Simulation summary

Q: What does r2SCAN+rVV10 give for BiMnO2F (Cm, No. 8)?
A: The volume is 15 Å³/atom.

Task: estimate the HSE06 result for Li3MgNi3RuO8 (P2, No. 3).
Answer: volume 9 Å³/atom

Task: estimate the r²SCAN result for Mg4Mn3Ga3 (Cmcm, No. 63).
Answer: volume 18 Å³/atom

Task: estimate the r²SCAN result for YHfGe2N5 (P3m1, No. 156).
Answer: volume 12 Å³/atom

Q: What does r²SCAN give for Tl4O(CO3) (Pc)?
A: The volume is 21 Å³/atom.

Q: What does r²SCAN give for ThCo3 (R-3m, No. 166)?
A: The volume is 15 Å³/atom.

Q: What does r2SCAN+U give for Rb2Cu3SbF11 (Cm, No. 8)?
A: The volume is 16 Å³/atom.

Task: estimate the r2SCAN+rVV10 result for HgGa2S2 (P63/mmc, No. 194).
Answer: volume 24 Å³/atom

Q: What does r2SCAN+rVV10 give for CuMgAlTe3 (C2221, No. 20)?
A: The volume is 29 Å³/atom.

Q: What does r²SCAN give for YTiN2 (P4/n, No. 85)?
A: The volume is 12 Å³/atom.

Task: estimate the HSEsol result for Ag3VO4 (Pna21).
Answer: volume 14 Å³/atom
Experimentally, Ag3VO4 (C2/c) has a volume of 14.55 Å³/atom (153 K, diffraction).

Task: estimate the r²SCAN result for AlNbO3 (C2/m, No. 12).
Answer: volume 11 Å³/atom

Task: estimate the r²SCAN result for GeIr2O6 (P42/mnm, No. 136).
Answer: volume 10 Å³/atom

Q: What does r2SCAN+U give for RbTlFeCrVO5(PO4) (C2/m, No. 12)?
A: The volume is 15 Å³/atom.

Task: estimate the r2SCAN+rVV10 result for Cu2PO4 (C2/c, No. 15).
Answer: volume 11 Å³/atom

Q: What does r²SCAN give for Al54Nb13W14O81 (P321, No. 150)?
A: The volume is 10 Å³/atom.

Task: estimate the r²SCAN result for Sc4TiN4 (I4/m).
Answer: volume 12 Å³/atom

Q: What does r²SCAN give for Mn4CN (P-6m2, No. 187)?
A: The volume is 11 Å³/atom.

Q: What does r2SCAN+rVV10 give for Bi4Fe2O9 (P1, No. 1)?
A: The volume is 16 Å³/atom.

Q: What does r²SCAN give for Zr3CoZn (P4/mmm, No. 123)?
A: The volume is 19 Å³/atom.

Task: estimate the r²SCAN result for Nb10V14InSn7H2 (Cmmm, No. 65).
Answer: volume 16 Å³/atom

Q: What does r²SCAN give for HfNb2O5 (I-4m2, No. 119)?
A: The volume is 13 Å³/atom.

Q: What does r²SCAN give for LaTiAg6 (C2/m, No. 12)?
A: The volume is 20 Å³/atom.

Task: estimate the r²SCAN result for Sr3Y2P4 (I4/mmm, No. 139).
Answer: volume 27 Å³/atom